First-principles data

* Cu3AsS2Se2 [#42], under biaxial strain of +2.4% in the (100) plane: GGA-PBEsol near-Fermi-level density of states (DOS, window half-width ≈ 0.2 eV) 0.350 states/eV per atom, strain energy 8.372 meV per atom, average of the two in-plane principal stresses (tension taken as positive) 2.807 GPa
* C3H9ClSi [#11]: rVV10 mean atomic volume 10.7 Å3/atom [experimental value: volume = 11.72 Å³/atom (157 K, diffraction)]
* TiMo4 [#87]: HSE near-Fermi-level density of states (DOS, window half-width ≈ 0.2 eV) 0.505 states/eV per atom
* Co3Cu2AgIn2 [R3m]: GGA-PBEsol formation energy 0.23 eV atom⁻¹
* Ti2NbMo5 [I4/mmm]: r²SCAN a 6.342 Å, c-axis lattice parameter 6.323 Å, crystal density 8.730 g/cc, average nearest-neighbor distance 2.743 Å
* Rb2LaInO4 [#10]: SevenNet-l3i5+D3(BJ) (machine-learned potential) (remark: without LO-TO splitting) maximum zone-center phonon frequency (no LO-TO splitting) 469 cm^-1
* ZrTi3B2 [#2], under biaxial strain of -1.5% in the (100) plane: r²SCAN mean atomic volume 13.7 Å3/atom
* C8H8I4 [#14], +3% [010] uniaxial strain: PET-OMAD-S+D3(BJ) (machine-learned potential) mean atomic volume 13.8 Å3/atom